formula, symmetry, system, expt., method, remark, result
calcite calcium carbonate, "R-3c, #167", -, -, r²SCAN, -, calculated lowest direct bandgap 5.828 eV
ordered Sn0.7Si0.3, "R3m, #160", -, -, GFN1-xTB (tight binding), -, "elastic stiffness coefficient c44 17.08 GPa; Poisson's ratio νH in the Hill approximation 0.369; estimated Vickers hardness (empirical correlation) 2.633 GPa; longitudinal wave speed cL in a polycrystal 4.082 km s⁻¹; speed of sound (shear waves, polycrystal) 1.857 km s⁻¹; θD^el 200.5 K"
MnPt, "P4/mmm, #123", "+2.25% biaxial strain in the (110) plane, other dimensions held", -, SCAN, -, net magnetization 0.00 μB per atom
CuNiYSi2, "I-4m2, #119", -, -, BLYP, -, E_form -0.59 eV/atom
SrN3F, "P2_1/m, #11", -, -, r²SCAN, -, calculated lowest direct bandgap 5.060 eV
ordered Mg0.5Cd0.25Zn0.25Te, "R3m, #160", -, -, GGA-PBEsol, -, cell volume per atom 25.3 Å^3/atom
Al5Sb2As3, Cm, -, -, HSE, -, effective mass of electrons 0.33 m0
Tl2PdCl6, "Fm-3m, #225", -, -, DFT-LDA, doubtful, "average high-frequency dielectric constant 5.007; n_avg (long-wavelength limit, mean over directions) 2.238"
LiPdZr4, "P4/mmm, #123", -, -, r²SCAN, -, lowest ω_opt(Γ) (< 0 if imaginary) 70.60 1/cm
TiW3C2Si2, "P3m1, #156", -, -, r²SCAN, -, E_form -0.21 eV/atom
TiPt4Al, Cmmm, +3% biaxial strain in the (001) plane, -, PET-MAD-S 1.6 (machine-learned potential), -, strain energy per atom 16.39 meV/atom; mean biaxial stress (tension positive) 5.549 GPa
IrCsSe2, "R-3m, #166", -, -, mBJ, -, effective mass of electrons 0.41 m0
Ba2Ag2Se3, C2/m, -, -, SevenNet-0 (machine-learned potential), -, "shear modulus (VRH average) 14.27 GPa; isotropic Young's modulus in the Voigt–Reuss–Hill (VRH) scheme 37.91 GPa; Poisson's ratio νH in the Hill approximation 0.328; longitudinal wave speed cL in a polycrystal 3.079 km s⁻¹; speed of sound (shear waves, polycrystal) 1.558 km s⁻¹; θD^el 168.6 K"
GaIr2Hf, "I4/mmm, #139", -1.6% biaxial strain in the (001) plane, -, r2SCAN+D3(BJ), -, density of states N(E) averaged over approximately EF ± 0.2 eV 0.236 states/eV per atom; average vF 9.003 10⁵ m/s; strain energy per atom 8.716 meV/atom; mean biaxial stress (tension positive) -5.620 GPa
ordered In0.4Al0.6As, "I-4m2, #119", at 3 GPa, -, PET-MAD-S 1.6 (machine-learned potential), -, cell volume per atom 23.9 Å^3/atom
hcp tin, -, -, -, GGA-PBEsol, -, electron mean free path at 300 K 5.526 nm
CoRhFeSi, "F-43m, #216", +2% uniaxial strain along [001], -, r2SCAN+rVV10, -, "density of states N(E) averaged over approximately EF ± 0.2 eV 0.619 states/eV per atom; average vF 3.700 10⁵ m/s; near-EF spin polarization -49.67 %; maximum site-projected spin moment 3.255 Bohr magnetons; strain energy per atom 1.617 meV/atom; σ (uniaxial, tension positive) 2.335 GPa"
K3SbTe3, "R3m, #160", -, K3SbTe3 (P213): volume 40.09 Å³/atom (diffraction), DFT-LDA, -, cell volume per atom 35.1 Å^3/atom
Be3CdSTe3, "R3m, #160", -, -, GGA-PBEsol, -, harmonic average of the effective mass of holes over crystal directions 0.350 m0; shear modulus (VRH average) 30.51 GPa; isotropic Young's modulus in the Voigt–Reuss–Hill (VRH) scheme 78.17 GPa; elastic stiffness coefficient c11 101.1 GPa; elastic stiffness coefficient c12 34.00 GPa
Rh7Ru, "Fm-3m, #225", -, -, GGA-PBEsol, -, "longitudinal wave speed cL in a polycrystal 6.542 km s⁻¹; speed of sound (shear waves, polycrystal) 3.761 km s⁻¹; θD^el 522.6 K"
HfZnO3, "R3c, #161", -, -, TASK, -, effective mass of electrons 0.46 m0
W2ScCuO8, "C2/c, #15", -, -, GGA-PBEsol, -, calculated E_gap 0.86 eV
SnPbSSe, "P2/m, #10", -, -, DFT-LDA, -, lowest ω_opt(Γ) (< 0 if imaginary) 22.87 1/cm
NaGaO2 (sodium gallate), "R-3m, #166", +2% biaxial strain in the (0001) plane, -, r²SCAN, -, strain energy per atom 9.297 meV/atom; mean biaxial stress (tension positive) 7.060 GPa